| crystal | symmetry | theory | remark | result | expt. |
|---|---|---|---|---|---|
| SrMg3SiN4 | No. 88 | rev-vdW-DF2 | - | enthalpy of formation -1.1 eV atom⁻¹ | - |
| CaFe4Sb12 skutterudite | - | r2SCANh | perhaps far from converged in the k-mesh | characteristic Debye temperature Θ 311 K | - |
| Heusler Pd2ZrAl | - | OFR2 | - | volume per atom 16 Å3/atom | - |
| CsBa2SnS4Cl | P21/c | rVV10 | - | volume per atom 31 Å3/atom | volume 30.44 Å³/atom (153 K, diffraction) |